formula & symmetry & system & theory & cell volume per atom [Å^3/atom] & lab value \\
\hline
monoclinic HfO₂ & - & spin-paired calculation & r²SCAN+U & 11.5 & HfO2 (P21/c): volume = 11.53 Å³/atom (diffraction) \\
TbFeO₃ & R3c & - & r²SCAN & 11.6 & TbFeO3 (Pnma): volume = 11.39 Å³/atom (diffraction) \\
NiMn2TiO6 & R3 & - & r²SCAN+rVV10 & 9.9 & - \\
Li₃Co₂Ga₄ & P-3m1 & - & r²SCAN & 12.7 & - \\
Rb₄Co₃F₁₂ & C2/m & - & r²SCAN+U & 14.7 & - \\
Na₅Au₃O₂ & P4/mmm & - & r²SCAN & 18.4 & - \\
BaPa₂O₆ & P6₃/mcm & - & r²SCANh & 18.8 & - \\
LaNi₃O₄ & Pm-3n & - & GGA-PBE & 11.4 & - \\